DFT results

HfNb2N (P4/nmm) by PET-OMat-S (machine-learned potential) (remark: without LO-TO splitting) => maximum zone-center phonon frequency (no LO-TO splitting) 518 cm⁻¹
CdZn2SeTe2 (P2), uniaxial strain ε = +1.2% along [010] by r2SCAN => strain energy 0.780 meV atom⁻¹, uniaxial stress σ (positive in tension) 0.814 GPa
digallium pentatelluride (I4/m), uniaxial strain ε = +1.2% along [001] by r2SCAN => unit-cell edge length a 8.127 angstrom, lattice parameter c 7.002 angstrom, mass density 5.583 g/cm³, mean distance to the closest neighbouring atom 2.711 angstrom, minimum first-shell distance around Te 2.657 angstrom, longest Te–neighbour distance in the first coordination sphere 3.040 angstrom; vs measured: unstrained Ga2Te5 (I4/m): a = 7.913, c = 6.848 Å (X-ray diffraction); unstrained Ga2Te5 (tetragonal, I4/m): density 5.85 g/cm³
Hf2ZrMoSi2 (Fmm2) by PBEsol => bulk elastic modulus 164 GPa